First-principles data

When Ta2Ge (No. 139) is calculated with DFT-HSE06, the average volume per atom is 17 A^3/atom.

We ran DFT-r2SCAN on beta-elemental tin (+0.5% uniaxial strain along [100]) and found that its lowest zone-center optical phonon frequency (negative if imaginary) is 48.23 cm-1.

When Mg2Zn3S3Se2 (No. 160) is calculated with vdW-DF3-opt2, the formation energy per atom is -1.0 eV per atom.

We ran PET-OMAD-S (machine-learned potential) on In2GaP3 (No. 119) (-1.5% biaxial strain in the (001) plane) and found that its direction-averaged lattice contribution to the thermal conductivity at 300 K is 34.88 W/(m·K), its 300 K lattice thermal conductivity (LTC) transverse to the c axis is 38.21 W/(m·K) and its average lattice thermal conductivity of the isotopically pure crystal at 300 K is 35.57 W/(m·K).

When MoSnS4 (No. 82) is calculated with DFT-PBEsol, the average volume per atom is 27 A^3/atom.

When Cu6InSn (No. 187) is calculated with r2SCAN+SOC, the density of electronic states g(E) within roughly 0.2 eV on either side of the Fermi level is 0.290 states/eV per atom.

When Hf2TiC3 (No. 139) is calculated with DFT-PBEsol, the electron-phonon resistivity at 300 K is 20 uOhm cm.

When YSc2InN4 (Pmmm) is calculated with TASK, the electron band mass is 0.37 mₑ.

When cubic boron monoarsenide (No. 216) is calculated with SCAN+rVV10, the calculated band-gap energy is 1.4 eV. Experiment gives it a band gap of 1.83 eV (zincblende, single crystal, UV-Vis transmission).

When Ni2Ta4S7O5 (No. 38) is calculated with optB88-vdW, the density of electronic states g(E) within roughly 0.4 eV on either side of the Fermi level is 0.322 states/eV per atom and the maximum spin magnetic moment on a single atom is 0.520 μ_B.

When FeTaF6 (No. 225) (+2% uniaxial strain along [001], other dimensions held) is calculated with CHGNet 0.3.0 (machine-learned potential), the lowest zone-center optical phonon frequency (negative if imaginary) is -66.70 cm-1.

We ran HISS on Heusler VRu2Ga and found that its average volume per atom is 13 A^3/atom.

When Pd5Zn (No. 12) is calculated with DFT-HSE06, the calculated band-gap energy is 0.0 eV.

We ran BLYP on LaHTe2 (No. 11) and found that its electron band mass is 1.33 mₑ.

When VZrCN (R-3m) is calculated with DFT-PBEsol, the formation energy per atom is -1.1 eV per atom.

When YZnP (No. 187) is calculated with optPBE-vdW (remark: without LO-TO splitting), the highest Γ-point phonon frequency is 309 cm-1.